Relaxed structures from a DFT study of Ir on Be's site in BeO (P63mc)

They can include metastable forms and reference structures, such as a clean host or a free molecule. Learned potentials proposed many of the starting structures, and made any amorphous part.

A periodic cell (Be51IrO52, charge +3), relaxed in r2SCAN with forces of up to 0.33 eV/Å left:
104
Lattice="6.7271 6.991 0 -2.6908 9.3213 0 4.0363 2.3303 8.741" pbc="T T T"
Be 0.01 6.208 0.011
Be 2.686 6.233 0.009
Be 1.328 8.534 0.011
Be 2.705 10.885 0.005
Be 1.35 13.186 0.009
Be 4.021 13.211 0.004
Be 1.47 4.001 0.065
Be 5.33 6.053 0.065
Be -1.308 8.376 0.068
Be 3.868 8.593 0.068
Be 0.166 10.907 0.066
Be 5.268 11.002 0.068
O 0.001 6.214 1.649
O 1.341 8.544 1.649
O 2.698 10.872 1.647
O 4.036 13.21 1.647
O 1.349 3.888 1.659
O 4.032 3.879 1.684
O 2.69 6.221 1.653
O 5.375 6.21 1.658
O -1.346 8.537 1.657
O 4.028 8.548 1.657
O 6.725 8.546 1.723
O 0.006 10.872 1.659
O 5.377 10.884 1.657
Be 2.671 3.093 2.187
Be 1.34 5.462 2.202
Be 4.017 5.459 2.177
Be 5.326 7.745 2.237
Be 0.015 7.756 2.211
Be 2.67 7.769 2.208
Be -1.298 10.059 2.236
Be 1.365 10.08 2.202
Be 4.033 10.101 2.216
Be 6.719 10.161 2.237
Be 2.72 12.411 2.164
Be 5.388 12.45 2.207
Be 4.04 14.75 2.211
O 1.343 5.442 3.831
O 4.036 5.434 3.849
O 0 7.767 3.844
O 2.689 7.769 3.838
O 5.38 7.766 3.84
O 8.074 7.764 3.84
O 1.346 10.094 3.831
O 4.037 10.096 3.839
O 6.725 10.103 3.84
O 2.691 12.427 3.846
O 5.382 12.431 3.837
O 4.039 14.76 3.833
O 2.691 3.106 3.851
Be 4.039 3.881 4.021
Be 1.323 3.906 4.358
Be 2.665 6.231 4.353
Be 5.408 6.222 4.359
Be 1.341 8.54 4.373
Be 4.031 8.545 4.378
Be 6.728 8.548 4.381
Be 0.006 10.845 4.358
Be 2.689 10.845 4.352
Be 5.372 10.88 4.377
Be 4.06 13.218 4.352
Be 6.725 13.21 4.373
Be 5.387 15.527 4.379
O 2.677 6.231 6.001
O 5.401 6.224 6.003
O 4.037 8.537 6.025
O 9.41 8.524 6.003
O 1.338 8.552 6.027
O 6.733 8.551 6.027
O 2.689 10.856 6.001
O 5.37 10.879 6.025
O 8.053 10.887 6.002
O 4.056 13.21 6.002
O 6.736 13.209 6.027
O 5.379 15.526 6.029
Be 2.58 3.046 6.403
O 4.033 3.884 6.381
Be 4.037 5.562 6.404
Be 2.796 12.367 6.404
Be 8.055 7.743 6.542
Be 2.678 7.795 6.541
Be 5.392 7.79 6.539
Be 1.341 10.089 6.534
Be 4.046 10.077 6.539
Be 6.699 10.101 6.539
Be 5.411 12.427 6.541
Be 8.067 12.439 6.534
Be 4.048 14.757 6.536
Be 6.728 14.759 6.552
O 6.713 5.414 8.225
O 4.043 5.706 8.153
O 8.048 7.734 8.217
O 2.674 7.802 8.208
O 5.395 7.787 8.206
O 9.179 9.964 8.152
O 4.042 10.076 8.204
O 6.699 10.098 8.204
O 2.917 12.302 8.155
O 5.421 12.424 8.21
O 8.105 12.419 8.216
O 6.725 14.759 8.223
O 8.061 17.12 8.217
Ir 4.026 3.879 8.473

A periodic cell (Be51IrO52, charge -2, atomic moments summing to 0.9 μB), relaxed in r2SCAN with forces of up to 0.27 eV/Å left:
104
Lattice="6.7271 6.991 0 -2.6908 9.3213 0 4.0363 2.3303 8.741" pbc="T T T"
Be 5.383 6.251 0.022
Be -1.389 8.591 0.033
Be 2.713 10.882 0.011
Be 4.012 13.245 0.001
Ir 0.287 1.4 0.551
O 3.941 8.544 1.645
O 5.333 10.991 1.645
O 1.346 3.899 1.686
O 4.014 3.871 1.66
O 0.028 6.173 1.667
O 2.689 6.214 1.663
O 5.328 6.191 1.698
O -1.263 8.346 1.714
O 1.339 8.526 1.661
O 0.112 10.855 1.664
O 2.716 10.879 1.665
O 3.993 13.228 1.657
Be -1.206 9.905 2.108
Be 2.673 3.077 2.193
Be 1.365 5.433 2.195
Be 4.012 5.413 2.202
Be 0.048 7.69 2.218
Be 2.66 7.765 2.188
Be 1.395 10.08 2.19
Be 4.068 10.097 2.186
Be 2.675 12.429 2.185
Be 5.351 12.487 2.182
Be 4.019 14.771 2.196
Be 5.219 7.749 2.269
O 6.279 8.843 2.327
Be 6.648 10.303 2.291
O 2.674 3.103 3.848
O 1.352 5.469 3.848
O 8.083 7.742 3.778
O 2.662 7.782 3.847
O 1.348 10.088 3.833
O 4.052 10.096 3.844
O 2.679 12.428 3.836
O 5.365 12.47 3.838
O 4.014 14.774 3.841
O 4.003 5.409 3.853
O 5.243 7.68 3.947
O 0.008 7.758 3.869
Be 6.661 8.59 3.955
O 6.733 10.28 3.968
Be 1.356 3.931 4.427
Be 4.013 3.875 4.388
Be 2.679 6.233 4.379
Be 5.349 6.188 4.415
Be 1.333 8.548 4.389
Be 4.004 8.541 4.426
Be -0.025 10.867 4.358
Be 2.69 10.859 4.354
Be 5.363 10.924 4.428
Be 4.033 13.233 4.354
Be 6.725 13.211 4.392
Be 5.366 15.547 4.37
O 4.032 3.889 6.026
O 2.664 6.247 5.998
O 5.394 6.207 6.026
O 9.406 8.541 5.993
O 1.328 8.555 6.028
O 6.722 8.563 6.048
O 2.678 10.848 5.967
O 8.079 10.914 6.044
O 4.064 13.236 5.964
O 6.724 13.216 6.033
O 5.379 15.549 6.016
O 4.016 8.556 6.057
O 5.347 10.903 6.057
Be 8.04 7.798 6.549
Be 1.328 10.114 6.549
Be 6.721 10.088 6.545
Be 2.718 12.423 6.46
Be 2.679 3.11 6.577
Be 4.025 5.479 6.572
Be 2.678 7.786 6.583
Be 5.408 7.785 6.553
Be 4.015 10.106 6.595
Be 5.379 12.445 6.576
Be 8.079 12.447 6.576
Be 4.033 14.769 6.551
Be 6.715 14.775 6.563
O 2.976 12.289 7.962
O 3.993 5.751 8.087
O 9.243 10.016 8.138
O 6.738 5.443 8.193
O 8.062 7.747 8.22
O 2.643 7.843 8.216
O 5.408 7.799 8.22
O 4.046 10.069 8.226
O 6.696 10.112 8.207
O 5.446 12.438 8.215
O 8.079 12.451 8.214
O 6.718 14.767 8.213
O 8.05 17.099 8.193
Be 5.343 6.207 8.73
Be 4.044 8.543 8.739
Be 6.731 8.556 8.727
Be 5.371 10.87 8.735
Be 8.06 10.875 8.732
Be 4.057 13.203 8.709
Be 9.417 13.259 8.732
Be 5.367 15.542 8.74

A periodic cell (Be51IrO52, charge -4, atomic moments summing to 0.8 μB), relaxed in r2SCAN with forces of up to 0.16 eV/Å left:
104
Lattice="6.7271 6.991 0 -2.6908 9.3213 0 4.0363 2.3303 8.741" pbc="T T T"
Ir 0.144 1.523 0.04
Be -0.137 10.904 0.03
Be 2.697 10.87 0.004
Be 1.332 13.195 0.001
Be 4.022 13.242 0.008
Be 1.282 3.551 0.066
Be -1.552 8.719 0.065
O 4.037 8.547 1.628
O 5.386 10.896 1.641
O 1.387 3.905 1.701
O 4.046 3.867 1.667
O 0.009 6.196 1.666
O 2.707 6.225 1.663
O 5.368 6.177 1.652
O -1.318 8.485 1.702
O 1.352 8.537 1.666
O 0.081 10.864 1.703
O 2.732 10.867 1.661
O 4.036 13.208 1.664
Be 5.532 7.807 1.808
Be -1.465 10.17 1.808
Be 6.761 9.996 1.973
Be 2.693 3.078 2.21
Be 1.356 5.435 2.171
Be 4.041 5.441 2.183
Be 0.006 7.759 2.189
Be 2.715 7.773 2.18
Be 1.363 10.08 2.193
Be 4.086 10.076 2.19
Be 2.703 12.419 2.179
Be 5.401 12.423 2.189
Be 4.043 14.782 2.202
O 6.713 8.531 2.511
O 2.687 3.095 3.842
O 4.022 5.422 3.824
O 1.352 5.462 3.825
O 2.682 7.779 3.829
O 1.372 10.079 3.829
O 4.055 10.093 3.834
O 2.699 12.421 3.817
O 5.378 12.447 3.832
O 4.035 14.77 3.83
O 0.014 7.748 3.85
O 6.72 10.223 4.011
O 5.278 7.715 4.069
O 8.155 7.714 4.072
Be 6.716 8.533 4.106
Be 4.021 3.878 4.342
Be 2.685 6.231 4.343
Be 2.705 10.843 4.34
Be 4.05 13.232 4.339
Be 1.324 3.901 4.387
Be 5.379 6.233 4.402
Be 1.344 8.538 4.368
Be 4.046 8.529 4.429
Be -0.004 10.843 4.393
Be 5.392 10.882 4.414
Be 6.731 13.203 4.369
Be 5.397 15.55 4.404
O 4.031 3.892 5.943
O 2.677 10.83 5.942
O 4.072 13.225 5.94
O 2.655 6.249 5.954
O 5.422 6.184 6.025
O 1.326 8.535 6.016
O 8.07 10.928 6.011
O 6.723 13.205 6.017
O 6.764 17.859 6.022
O 3.997 8.556 6.077
O 6.734 8.564 6.126
O 5.334 10.903 6.062
O 5.396 15.497 6.062
Be 2.728 12.406 6.434
Be 2.657 3.098 6.524
Be 4.037 5.491 6.502
Be 8.057 7.778 6.541
Be 1.346 10.099 6.54
Be 8.076 12.443 6.543
Be 2.682 7.781 6.583
Be 5.409 7.774 6.6
Be 4.013 10.099 6.629
Be 6.711 10.094 6.557
Be 5.366 12.434 6.603
Be 4.046 14.748 6.557
Be 6.72 14.751 6.576
O 3.112 12.177 7.893
O 3.961 5.885 7.981
O 9.042 9.921 8.027
O 6.778 5.427 8.181
O 8.057 7.705 8.222
O 2.622 7.842 8.223
O 5.41 7.82 8.226
O 4.059 10.035 8.233
O 6.66 10.132 8.224
O 5.453 12.443 8.229
O 8.071 12.456 8.185
O 6.734 14.756 8.228
O 8.037 17.072 8.173
Be 4.068 8.536 8.726
Be 6.713 8.542 8.71
Be 9.405 8.561 8.71
Be 5.334 10.876 8.73
Be 8.022 10.878 8.7
Be 9.399 13.257 8.713
